RuWN2 (space group P3m1), (11-20) surface, 4.2 Å film
functional: PBE
electronic density of states near the Fermi level (within about 0.2 eV): 0.451 states/eV per atom

NbZrBSi (space group R3m)
functional: PBE
electronic density of states near the Fermi level (within about 0.2 eV): 0.376 states/eV per atom
mean carrier speed at the Fermi energy: 3.854 10⁵ m/s

HfTiSi4 (space group F222), (110) surface, 8.4 Å film
functional: PBEsol
electronic density of states near the Fermi level (within about 0.2 eV): 0.611 states/eV per atom

ordered Zr₀.₅Ti₀.₅Si₀.₅Ge₀.₅(010) slab (space group P2₁/m), 5.6 Å slab
functional: PBE
remark: doubtful
electronic density of states near the Fermi level (within about 0.2 eV): 0.405 states/eV per atom

Si₄C(11-20) slab (space group R3m), 7.0 Å slab
functional: PBEsol
electronic density of states near the Fermi level (within about 0.2 eV): 0.179 states/eV per atom

titanium diantimonide(101) slab (space group I4/mcm), 6.5 Å slab
functional: r²SCAN+SOC
electronic density of states near the Fermi level (within about 0.2 eV): 0.510 states/eV per atom

Sn₂NbS₄Se₂ (space group Cm), ultrathin sheet, 2L
functional: r2SCAN
electronic density of states near the Fermi level (within about 0.2 eV): 0.212 states/eV per atom

CdPtHf₄, slab cut parallel to the (100) plane, ~12 Å thick ({001} of the parent tetragonal lattice), outermost Hf replaced by Ta
functional: PW91
electronic density of states near the Fermi level (within about 0.2 eV): 1.221 states/eV per atom

PdCoSi₂(100) slab (space group P2₁), 9.2 Å slab
functional: PBEsol
electronic density of states near the Fermi level (within about 0.2 eV): 0.437 states/eV per atom

dicobalt boride (space group I4/mcm)
functional: WC
electronic density of states near the Fermi level (within about 0.2 eV): 1.051 states/eV per atom
spin polarisation near the Fermi level: -49.16 %
maximum site-projected spin moment: 0.950 Bohr magnetons
experiment: ordered moment 0.764 μB (for Co, saturation magnetization)

Mo (space group Im-3m), (111) surface, 4.5 Å film
functional: r2SCAN
remark: doubtful
electronic density of states near the Fermi level (within about 0.2 eV): 0.564 states/eV per atom

MoW₂Nb (space group Imm2)
functional: PBE
electronic density of states near the Fermi level (within about 0.2 eV): 0.425 states/eV per atom
mean carrier speed at the Fermi energy: 7.467 10⁵ m/s

MoTiN₂ (space group P-3m1)
functional: PBEsol
electronic density of states near the Fermi level (within about 0.2 eV): 0.257 states/eV per atom

platinum(001) slab (space group Fm-3m), 11.8 Å slab
functional: PBEsol
electronic density of states near the Fermi level (within about 0.2 eV): 1.785 states/eV per atom

zirconium(I) chloride (space group R-3m), ultrathin sheet, 1L nanosheet
functional: LDA
remark: doubtful
electronic density of states near the Fermi level (within about 0.2 eV): 0.250 states/eV per atom

CoMo₂(101) slab (space group I4/mcm), 9.2 Å slab
functional: PBEsol
electronic density of states near the Fermi level (within about 0.2 eV): 1.242 states/eV per atom